First-principles data

| Crystal | Symmetry | System | Theory | Remark | Result | lab value |
|---|---|---|---|---|---|---|
| LaRh3B2 | P6/mmm | (10-11) slab | PET-MAD | - | MLIP molecular adsorption energy of N2 (MLIP-relaxed structures) -1.19 eV; co-adsorption energy of neighbouring N2 fragments from a machine-learning interatomic potential at its own optimised geometries -2.56 eV | - |
| LiIrAl2 | Fm-3m | (111) surface | DFT (PBE) | - | surface energy σ 1.2 J/m^2 | - |
| (111) surface of iridium strained by +1.5% and held at 400 °C | - | - | RPBE | - | d-band centre (ε_d) -2.06 eV; energy of the most favorable exchange with the second layer 0.00 eV | - |
| TlZnGaS4 | I-4 | (100) slab | r²SCAN+rVV10 | - | depth of the valence band maximum below the vacuum level in semilocal DFT 6.82 eV; depth of the conduction band minimum below the vacuum level in semilocal DFT 5.33 eV | - |
| AlGaN:Si (Al content 85%, Si concentration 10^18 cm⁻³, T_growth = 1050 °C, Δμ(N) = −1 eV) | - | - | VASP (PBEsol, Makov-Payne) | the most electrons that any dose of the donor gives | log₁₀ of the upper limit on doping in cm⁻³ 18.94 | - |
| Ra2SiS4 | P21/m | - | r2SCAN meta-GGA | - | V/N 29 Å^3/atom | - |
| TiC–HfO2–SiO2 heterostructure with 1.2 nm of HfO2, 0.4 nm of SiO2, an oxygen plane hosting 3 C and a contact plane hosting 4 Ta | - | - | drift-diffusion with the PBEsol barrier (HSE06 oxide band edges) | - | threshold voltage (Vt) 0.251 V; channel sheet charge density 10.7 10¹²/cm² | - |
| RbYZnSe3 | Cmcm | - | HSE06 hybrid DFT | - | calculated VBM–CBM gap 3.1 eV | - |
| Ta5Ga3 | P63/mcm | - | r2SCAN meta-GGA | - | density 13.77 g/cm3; E_hull (compound itself excluded from the hull) 104 meV per atom; E_coh per atom 6.28 eV per atom; D(E_F) 0.76 per eV per atom | - |
| BaSnAs2O6 | R-3m | - | DFT (PBEsol) | - | calculated minimum direct band gap 3.12 eV | - |
| ZnSnSb2 | I-42d | - | HSE06 hybrid DFT | - | calculated minimum direct band gap 0.58 eV | band gap 0.4 eV |
| ThBrF3 | Pnma | - | HSE06 hybrid DFT | - | calculated VBM–CBM gap 5.1 eV | - |
| Ga2ZrTeO8 | P2 | - | r2SCAN meta-GGA | - | heat of formation -2.1 eV per atom | - |
| TaSBr | Imm2 | - | DFT (PBEsol) | - | density 7.50 g/cm3; D(E_F) 0.12 per eV per atom | - |
| Mg4Cu3Sb4 | P-43m | (100) surface | r2SCAN meta-GGA | - | surface energy σ 0.7 J/m^2 | - |
| K6Zn2O5 | C2/m | - | r2SCAN meta-GGA | - | net spin moment 0.0 μB/atom | - |
| ThSbTe | P4/nmm | (001) slab | r²SCAN+rVV10 | - | surface energy σ 0.5 J/m^2 | - |
| SiO2: α-quartz with 1 Al, 1 C and 3 H added, and 2 Si removed, in charge state −1, structure 3cdeae | - | - | Our DFT code (PBEsol) | - | relative energy (starting structure = 0) -0.25 eV | - |
| anti-Ruddlesden–Popper Ca4As2O | - | - | r2SCAN meta-GGA | - | heat of formation -2.0 eV per atom | - |
| Os(0001) at +2% strain, 160 °C, 100 Pa | - | - | VASP (RPBE) | counted from water less hydrogen | O adsorbate energy -0.07 eV | - |
| La3PbO | Pm-3m | - | r2SCAN meta-GGA | - | V/N 26 Å^3/atom | - |
| 4H-SiC with aluminum doping of 10^18.8 cm⁻³ for a growth temperature of 1800 °C and an anion share of 1 | - | - | VASP (PBEsol with hybrid band edges) | - | common logarithm of the number of holes per cubic centimeter 16.47; log₁₀(compensating charge density/cm⁻³) 14.86; dopant supersaturation -0.727 eV | - |
| 10^20.4 cm⁻³ B-doped Si after growth at 1200 °C in 10^−4 bar of hydrogen followed by an anneal at 600 °C | - | - | HSE (25% exact exchange in Si, 33% in Ge) | - | acceptor level measured from the valence-band edge 0.0283 eV | - |
| Ba2LaYPd4 | Pmm2 | (001) slab | r2SCAN meta-GGA | - | surface energy σ 0.2 J/m^2 | - |